First-principles data

crystal; symmetry; case; theory; remark; result; expt.
Cd3Pt4Zn; I4/mmm; -; LDA; -; density of states within about 0.2 eV of the Fermi level 0.254 states/eV per atom; -
HfTaGe; Fmmm; -; mBEEF; -; density of states within about 0.2 eV of the Fermi level 0.509 states/eV per atom; -
Zr3Pt2RhZn3; P-62m; -; HISS; -; density of states within about 0.2 eV of the Fermi level 0.467 states/eV per atom; -
Ta2Mo3N5; P-6m2; -; PBEsol; -; "density of states within about 0.2 eV of the Fermi level 0.415 states/eV per atom; shear modulus (Hill average) 200.2 GPa; Young's modulus (Hill average) 508.1 GPa; elastic constant C11 645.9 GPa; elastic constant C12 173.9 GPa; elastic constant C13 230.2 GPa"; -
TaCu2; P6/mmm; -; BEEF-vdW; -; "density of states within about 0.2 eV of the Fermi level 0.356 states/eV per atom; mean Fermi velocity 4.945 10⁵ m/s"; -
rock-salt ZrN; Fm-3m; -; r²SCAN; -; "density of states within about 0.2 eV of the Fermi level 0.323 states/eV per atom; mean Fermi velocity 10.47 10⁵ m/s; Drude plasma energy (mean over directions) 8.874 eV; resistivity times mean free path, ρλ (mean over directions) 6.745 10⁻¹⁶ Ω m²"; ZrN (Fm-3m): plasma energy 7.66 eV (film, 295 K, Drude-Lorentz fit to published optical spectra)
MgY2Rh2; Immm; under 1.5 GPa; r²SCAN; -; density of states within about 0.2 eV of the Fermi level 0.498 states/eV per atom; -
TiZrSe4; P-3m1; -; rVV10; -; density of states within about 0.2 eV of the Fermi level 0.233 states/eV per atom; -
Sc2NiAg; P4/mmm; -; rSCAN; -; "density of states within about 0.2 eV of the Fermi level 0.730 states/eV per atom; mean Fermi velocity 4.637 10⁵ m/s"; -
Ba2CaNbO6; C2/m; -3% uniaxial strain along [100]; r²SCAN; -; "density of states within about 0.2 eV of the Fermi level 0.932 states/eV per atom; energy relative to the unstrained cell 6.549 meV/atom; uniaxial stress, positive in tension -4.561 GPa"; -
W2SiGe; Cmmm; -; LDA; -; "density of states within about 0.2 eV of the Fermi level 0.686 states/eV per atom; mean Fermi velocity 6.435 10⁵ m/s"; -
ZrCu2In; Fm-3m; -; PBEsol; -; "density of states within about 0.2 eV of the Fermi level 0.331 states/eV per atom; mean Fermi velocity 6.884 10⁵ m/s; shear modulus (Hill average) 55.75 GPa; Young's modulus (Hill average) 146.7 GPa; elastic constant C11 177.0 GPa; elastic constant C12 110.5 GPa"; -
LaRhSiN; P4/nmm; -; HISS; -; density of states within about 0.2 eV of the Fermi level 0.227 states/eV per atom; -
niobium monoxide (NbO); Pm-3m; under 7.5 GPa; HSE03; -; density of states within about 0.2 eV of the Fermi level 0.276 states/eV per atom; -
Rb2NaCaF6; Fm-3m; under 9 GPa; optB88-vdW; doubtful: a missing or small moment may come from starting with too little spin, or none; density of states within about 0.2 eV of the Fermi level 1.806 states/eV per atom; -
SrInSn; P63mc; -; r²SCAN+rVV10+SOC; -; density of states within about 0.2 eV of the Fermi level 0.472 states/eV per atom; -